cubic IrPtSi in #216, V_Pt^{0} defect, 48-atom simulation cell | DFT-HSE06 | average DOS within approximately ±0.4 eV of the Fermi level 0.276 states/eV per atom
monoclinic Ba8Pd4TeS3 in #12 | DFT-PBEsol (remark: doubtful: the gap is so narrow that the bands may be inverted) | effective mass of electrons 0.44 m0
trigonal FeCo4 in #164 | DFT-PBEsol | average DOS within approximately ±0.2 eV of the Fermi level 1.036 states/eV per atom | DOS spin polarization near EF -40.95 % | GH 83.00 GPa | Hill Young's modulus EH 220.1 GPa | elastic stiffness constant C11 351.4 GPa | elastic stiffness constant C12 196.2 GPa
tetragonal IrRh6Zn in #123, Ru_Rh defect (next to 4 Ir and 8 Rh), substitution level 1/24 | DFT-r2SCAN | average DOS within approximately ±0.4 eV of the Fermi level 0.990 states/eV per atom
tetragonal Fe3Al4 in #139, (100) face, 7.4 Å slab | DFT-r2SCAN | average DOS within approximately ±0.2 eV of the Fermi level 0.533 states/eV per atom | DOS spin polarization near EF -23.61 % | largest atomic spin magnetic moment 2.870 μB
orthorhombic CoTeI in #59, 2D sheet, 1L | r2SCAN+rVV10 | average DOS within approximately ±0.2 eV of the Fermi level 0.308 states/eV per atom
tetragonal MgY4Te5 in #87, Y_i^{0} defect, 30-atom simulation cell | DFT-r2SCAN | average DOS within approximately ±0.4 eV of the Fermi level 0.554 states/eV per atom
wolframite-type gallium tantalate, La_Ta defect, substitution level 1/8 | r2SCAN+rVV10 | net spin magnetisation per cell 2 μB | largest atomic spin magnetic moment 0.428 μB
hexagonal perovskite Ba5Nb4O15, Se_O defect (site 3 of 3), substitution level 1/15 | DD-r2SCANH | calculated maximum gap around the Fermi energy 2.983 eV | calculated E_gap (HOMO-LUMO) 2.983 eV; vs lab value: undoped Ba5Nb4O15 (layered perovskite, P-3m1): band gap 3.85 eV
β-Ti3Au in #223 | optPBE-vdW | average DOS within approximately ±0.4 eV of the Fermi level 1.160 states/eV per atom
monoclinic ScTe2 in #12, W_Sc defect, substitution level 1/10 | r2SCAN+SOC (remark: doubtful: it includes the strain energy of another functional's geometry) | substitution energy 4.71 eV
ScPt2In, slab cut parallel to the (110) plane, thickness t ≈ 9 Å | DFT-PBEsol | average DOS within approximately ±0.2 eV of the Fermi level 0.406 states/eV per atom
orthorhombic Mg2Co4As3P in #38 | DFT-r2SCAN (remark: doubtful) | GH 41.61 GPa | Hill Young's modulus EH 112.1 GPa | largest normal-mode wavenumber at the simulation cell's Brillouin-zone center 394.9 cm-1 | energy of mixing ΔE_mix (reference states: MgCo2P2 and MgCo2As2, both in space group I4/mmm) 1.425 meV per atom | ν (Hill average) 0.348 | polycrystalline longitudinal sound velocity 5.352 km s⁻¹
cubic Ni3Sb in #221, (111) face, 4.2 Å slab | MACE-MPA-0 (machine-learned potential) | surface formation energy 1.10 J/m²
cubic VMo in #227, (110) face, 12.9 Å slab | DFT-HSE06 | E_vac − EF 4.72 eV
La2InBi5 in Cmmm | HISS | average DOS within approximately ±0.4 eV of the Fermi level 0.479 states/eV per atom
orthorhombic ordered Cd0.5Zn0.5S in #31, (110) face, 3.4 Å slab | DFT-HSE06 | surface formation energy 0.27 J/m²
rhombohedral Pt4PdS8 in #166, V_Pt^{0} defect (site 2 of 2), vs. pure elements, 26 atoms/cell | DFT-r2SCAN | ΔEf 1.57 eV
hexagonal YIr3B2 in #191, S_B defect, substitution level 1/12 | OFR2 | average DOS within approximately ±0.4 eV of the Fermi level 0.329 states/eV per atom
MoCo2 in P63/mmc | MACE-MPA-0 (machine-learned potential) | ΔHf 0.02 eV/atom
Mg2Au2Ag in P4/mbm, neutral Au-on-Mg antisite, 30-atom cell, from the pure elements | PET-OMat-S (machine-learned potential) | ΔEf 1.00 eV
tetragonal ordered CdS0.8Se0.2 in #82, (100) face, 9.3 Å slab | HISS+SOC | conduction band minimum below the vacuum level 4.39 eV
tetragonal RhCu4Ag4 in #139 | MACE-MPA-0 (machine-learned potential) | B0 114 GPa
rhombohedral CsPrS2 in #166 | DFT-PBEsol | lattice parameter a 4.181 Å | cell parameter along the c axis 23.76 Å | mass density 4.680 g cm⁻³ | avg. NN distance rNN 2.986 Å | closest atom–atom distance 2.825 Å; vs lab value: a = 4.232, c = 24.054 Å